{"compound": "CrF₃", "space_group": "#167", "expt.": "density 3.8 g/cm³ (288 to 298 K), cohesive energy 4.35 eV per atom (heats of formation)", "method": "PBE", "density [g/cm³]": 3.60, "energy above competing phases [meV/atom]": -150, "cohesive energy [eV/atom]": 4.55}
{"compound": "LuOF", "space_group": "#29", "method": "r2SCAN", "theoretical band gap [eV]": 5.2}
{"compound": "KSr₂Nb₃O₁₀", "space_group": "#38", "method": "r2SCAN", "net moment [μB/atom]": 0.0}
{"compound": "NaMnO2", "space_group": "C2/c", "expt.": "NaMnO2 (C2/m): volume 10.70 Å³/atom (diffraction)", "method": "r2SCAN", "volume [Å³/atom]": 11}